Computed values

crystal; symmetry; case; theory; remark; result; experimental value
W₂TaN₃; Immm; -; SevenNet-0 (machine-learned potential); -; highest zone-centre vibration of the computed cell 658.1 cm⁻¹; -
FeNiB₂; Amm2; (001) in-plane biaxial strain of +1%; PBEsol; -; volume 7.9 Å³ per atom; -
ZrTaSi₂; P4/mmm; -; r2SCAN+rVV10; -; volume 18.0 Å³ per atom; -
Ga₂AlSbAs₂; I4̄m2; -; LDA; -; electron effective mass 0.03 electron masses; -
Ba₂Mn₃As₂O₂; I4/mmm; same cell size and shape as Ba₂Zn₃As₂O₂; r²SCAN; -; magnetic moment 1.35 μB per atom; -
CdZnSSe; P3m1; uniaxial strain ∥ [0001]: -2.4%; LDA; -; lowest optical phonon at the zone centre (negative if imaginary) 42.07 cm⁻¹; -
ScCu2InO4; C2/m; +2% biaxial strain in the (010) plane; PBEsol; -; "energy relative to the unstrained cell 9.129 meV/atom; mean in-plane stress, positive in tension 5.674 GPa"; -
Au₄SrP₂; R3̄m; -; PBEsol; -; density of states within about 0.2 eV of the Fermi level 0.224 states/eV per atom; -
MgSc2V2Cd; Cmmm; -; PBEsol; -; volume 18.6 Å³ per atom; -
Y2BiO2; I4/mmm; -; r²SCAN; -; volume 20.2 Å³ per atom; -
ordered Sn₀.₅Si₀.₅O₂; C222₁; -; B3LYP; -; calculated band gap 4.94 eV; -
rock-salt zirconium nitride; -; (110) in-plane biaxial strain of +1.5%; r²SCAN; -; volume 12.3 Å³ per atom; unstrained ZrN (Fm-3m): volume = 11.99 Å³/atom (diffraction)
cubic cadmium fluoride; -; (001) in-plane biaxial strain of -2.4%; GW (G₀W₀@PBE); -; calculated smallest direct gap 6.332 eV; unstrained CdF2 (Fm-3m): smallest direct gap = 8.7 eV
lithium hydride; Fm3̄m; -; PBE; without LO-TO splitting; highest zone-center phonon 606 cm⁻¹; highest zone-centre phonon = 592 cm⁻¹ (zone-centre TO phonon)
ordered AlAs₀.₅Sb₀.₅; P4̄m2; -; WC; -; hole mass (harmonic mean over directions) 0.179 m_e; -
PdPt₃; Pmmm; -; BLYP; doubtful: it includes the strain energy of another functional's geometry; formation energy 0.09 eV per atom; -